Benchmark for NbOCl3 (P42/mnm)

Density
- calculated, r²SCAN+D3(BJ): 3.16 g/cm³
- calculated, r²SCAN+rVV10: 3.17 g/cm³
- lab: 3.05 g/cm³

Volume
- calculated, r²SCAN+D3(BJ): 22.61 Å³/atom
- calculated, r²SCAN+rVV10: 22.54 Å³/atom
- calculated, PET-OMAD-S+D3(BJ) (machine-learned potential): 21.45 Å³/atom
- calculated, rev-vdW-DF2: 22.67 Å³/atom
- calculated, LDA: 20.68 Å³/atom
- lab: 23.40 Å³/atom (diffraction)

Formation energy
- calculated, r²SCAN+rVV10: -1.974 eV/atom
- lab: -210.5 kcal/mol, or -1.826 eV/atom (formation enthalpy, 298 K)

Lattice constant a
- calculated, r²SCAN+D3(BJ): 10.92 Å
- lab: 10.87 Å (tetragonal)

Lattice constant c
- calculated, r²SCAN+D3(BJ): 3.792 Å
- lab: 3.96 Å (tetragonal)